First-principles data

We ran a thermal average over PBEsol's bands (fitted to HSE06's, with spin-orbit coupling) on wurtzite aluminum arsenide (P6_3mc, no. 186) (carriers: holes) and found that its hole conductivity effective mass (HSE06 bands) is 0.657 mₑ.

When NaGaSb4 (F222, no. 22) is calculated with r2SCAN+rVV10, the heat of formation is -0.15 eV atom⁻¹.

We ran r2SCAN+rVV10 on NaHoTe2 (R-3m, no. 166) and found that its volume per atom is 30.8 A^3/atom.

We ran DFT (r2SCAN) on WP (tungsten phosphide) (P4_2mc, no. 105) and found that its volume per atom is 14.4 A^3/atom. Experimentally, WP (Pnma) has a volume of 14.39 Å³/atom (diffraction).